Computed values

Calculations on TiSiO4 (titanium orthosilicate) (space group F-43m) with rigid-ion Morse (force field) yield a GH of 34.41 GPa, a Young's modulus (Voigt–Reuss–Hill average) of 93.36 GPa and a highest Γ-point phonon frequency of the simulation cell of 1057 cm-1.
With DFT (PBEsol), we obtain for pyrochlore Mn2Y2O7 (spins alternating (001) planes) a lattice parameter along the a axis of 9.849 angstrom, a volumetric mass density of 5.557 g/cm3 and an average nearest-neighbor distance ⟨dNN⟩ of 1.965 angstrom. In the lab, Mn2Y2O7 (Fd-3m) shows a = 9.901 Å (powder).